C3H3KO3 (P21/c): theory against experiment

Volume. In the lab it is 12.86 Å³/atom (diffraction). Calculations give 12.04 Å³/atom with r2SCAN+rVV10.